tetragonal K5AuO2S [P4/mmm] / SevenNet-l3i5 (machine-learned potential) / enthalpy of formation -1.1 eV per atom
cubic TaNi2 [Fd-3m] / DFT-r2SCAN / volume 13 Å^3/atom [observed: TaNi2 (I4/mmm): volume 13.23 Å³/atom (diffraction)]
Hf2ZrN [Immm] / DFT-HSE06 / DOS near E_F (about ±0.2 eV) 0.395 states/eV per atom / mean Fermi speed 4.240 10⁵ m/s
rhombohedral V2AuC [R-3m] / DFT-PBEsol / C13 139.8 GPa / C33 370.2 GPa / C44 97.50 GPa / isotropically averaged Drude plasma energy 4.277 eV / basal-plane Drude plasma energy ħω_p 4.625 eV / unscreened plasma frequency along c 3.479 eV
MgGa2Te4 [R-3m] / r²SCAN+D3(BJ) / volume 31 Å^3/atom
orthorhombic SrMg2O3 [Immm] / revTPSS / computed minimum vertical band gap 3.387 eV
rhombohedral InGeTe [R-3m] / DFT (LDA) (remark: doubtful: it includes the strain energy of another functional's geometry) / enthalpy of formation -0.1 eV per atom
monoclinic YInF4 [C2/c] / PET-MAD-S 1.6 (machine-learned potential) / enthalpy of formation -3.5 eV per atom
Mg3Cd2O5 [Immm] / revTPSS (remark: doubtful: it includes the strain energy of another functional's geometry) / enthalpy of formation -2.0 eV per atom
orthorhombic ordered Mg0.5Cd0.5Se0.25S0.75 [Pmm2] / PET-OMat-S (machine-learned potential) / bulk modulus B_0 69 GPa
rhombohedral LiScAlBiO6 [R3] / MACE-MPA-0+D3(BJ) (machine-learned potential) / bulk modulus B_0 134 GPa
CaZn2GaAl [I-4m2] / r²SCAN+SOC / volume 19 Å^3/atom
hexagonal GdSH [P63/mmc] / PET-OMat-S (machine-learned potential) / C44 55.56 GPa / Poisson's ratio (Voigt–Reuss–Hill average) 0.230 / polycrystalline P-wave velocity 5.096 km/s / polycrystalline shear wave velocity 3.018 km/s / Debye temperature from elastic constants 397.6 K
rhombohedral RbTlPb2Cl6 [R3] / DFT-PBEsol / bulk modulus B_0 22 GPa
orthorhombic NbTiN2 [Pmc21], with the lattice vectors of NbMoN2 / DFT-PBEsol / DOS near E_F (about ±0.2 eV) 0.616 states/eV per atom
Ga4AlP5 [R3m] / DFT-r2SCAN / volume 20 Å^3/atom